Simulation summary

- Rh₄Si₃As (#6): r2SCAN+rVV10 magnetic moment 0.00 μB per atom
- ScZn₃ (#194): r2SCAN+rVV10 magnetic moment 0.00 μB per atom
- zircon-type ErCrO₄: r2SCAN volume per atom 12.8 A^3/atom; vs expt.: volume 12.84 Å³/atom (diffraction)
- Hf₃ZrO (#8): r2SCAN magnetic moment 0.00 μB per atom
- SrCaCu(PO₄)₂ (#2): r2SCAN+U crystal density 3.89 g/cm^3, energy above the lowest-energy combination of other phases 21 meV/atom
- Li₃V₂Sb₄(101̄2) (#194): r2SCAN vacuum work function 3.78 eV
- Ti₂Pd₂Au (#63): r2SCAN shear modulus 57.2 GPa, E 154 GPa
- YCl3 (C2/m): diffusion Monte Carlo on cohesion (with LDA's fixed nodes, against r2SCAN+rVV10) diffusion Monte Carlo correction to the cohesive energy 0.00 eV/atom
- GdCo₂Ni₂B (#35): r2SCAN (remark: the magnetic order is undecided) magnetic moment 0.83 μB per atom
- Sc₆Ni₂Ru (#71): r2SCAN crystal density 4.77 g/cm^3, energy above the lowest-energy combination of other phases 20 meV/atom, atomisation energy per atom 4.79 eV/atom, N(EF) 0.78 per eV per atom
- InGeAs (Imm2): HSE06 calculated Eg 0.34 eV
- BaSr3SbAsO (I4mm): r2SCAN formation energy -1.86 eV/atom
- MnGa₂ (#123): r2SCAN maximum on-site magnetic moment 2.53 μ_B, saturation magnetization 0.00 T, absolute DOS spin polarization at EF 0.00 %, FM stabilisation energy against the most favourable competing order -30 meV per magnetic atom
- Dy₄Mg₃Co₂ (#10), NM calculation: r2SCAN volume per atom 23.5 A^3/atom
- Fe3Al3Sn2 (P-1): PBEsol+DMFT at 600 K with a fixed double counting, paramagnetic energy gap from paramagnetic DMFT 0.0 eV, ratio of the DMFT effective mass to the band mass 2.06, Sommerfeld parameter γ per f.u. in dynamical mean-field theory (DMFT) 37.2 mJ/(mol K²), maximum DMFT instantaneous local moment √⟨m_z²⟩ 1.86 μ_B, largest long-lived local moment along one axis in paramagnetic DMFT 0.80 μ_B
- Fe7Ni3 (P4/mmm), j: 1.0, double counting: fixed, bands: pbesol, kelvin: 600: PBEsol+DMFT at 600 K with J = 1 eV and a fixed double counting magnetic-ion share of the DMFT DOS at the gap edge where that share is smaller (0 if gapless or if a wide band sets the gap) 0.00 %